Computed values

Formula & Space group & System & Method & Formation energy [eV atom⁻¹] & expt. \\
\hline
Li$_3$IrH$_6$ & P$\bar{3}$1m, No. 162 & - & HSEsol & -0.58 & - \\
Sc$_2$WTe$_5$ & P1, No. 1 & - & r²SCAN+rVV10 & -0.90 & - \\
BiTa$_2$S$_7$ & P2$_1$/m, No. 11 & - & r²SCAN+rVV10 & -0.81 & - \\
FeB & I4$_1$/amd, No. 141 & - & DFT-r2SCAN & -0.26 & FeB (Pnma): formation enthalpy -73 kJ/mol (quoted from thermochemical reference data) \\
NiGa$_3$O$_3$ & P6$_3$/m, No. 176 & - & DFT-r2SCAN & -1.07 & - \\
CrNiC & Pnma, No. 62 & spin-unpolarized & DFT-r2SCAN & 0.14 & - \\
Sc2Ag3Sb3 & Imm2 & - & r²SCAN+rVV10 & -0.46 & - \\
HfTiMnNiSi$_2$ & P2$_1$/m, No. 11 & - & optB88-vdW & -0.70 & - \\
NiSc2O4 & Fd-3m & - & r²SCAN+U & -3.03 & - \\
Sr$_3$La$_2$As$_4$ & P1, No. 1 & - & DFT-r2SCAN & -1.50 & - \\
Tc$_2$ZnSi$_3$ & C2/c, No. 15 & - & DFT-r2SCAN & -0.47 & - \\
LaYH$_4$ & I4$_1$/amd, No. 141 & - & DFT-r2SCAN & -0.75 & - \\
BiSc3O6 & P21 & - & r²SCAN+rVV10 & -3.22 & - \\
Al$_2$CrTe$_4$ & P$\bar{3}$m1, No. 164 & - & DFT-r2SCAN & -0.48 & - \\
TlRhO3 & Pnma & - & DFT-r2SCAN & -0.85 & - \\
Ge$_2$WO$_5$ & P$\bar{1}$, No. 2 & - & DFT-r2SCAN & -1.77 & - \\
Mg2Al2O5 & Imma & - & DFT-r2SCAN & -3.16 & - \\
Cu$_2$RhO$_2$F & P6$_3$/mmc, No. 194 & - & DFT-r2SCAN & -0.77 & - \\
Ti2Mn3Si & R-3m & - & DFT-r2SCAN & -0.37 & - \\
BaYO(BO3) & Pnma & - & DFT-r2SCAN & -3.29 & - \\
TaNb$_2$Se$_5$ & Cmcm, No. 63 & - & r²SCAN+rVV10 & -1.01 & - \\
PtMoTe$_4$ & P$\bar{1}$, No. 2 & - & r²SCAN+rVV10 & -0.33 & - \\
Ti$_2$GeO$_5$ & Pnma, No. 62 & - & r²SCAN+U & -2.70 & - \\
Zr$_3$BN$_5$ & P3, No. 143 & - & DFT-r2SCAN & -1.51 & - \\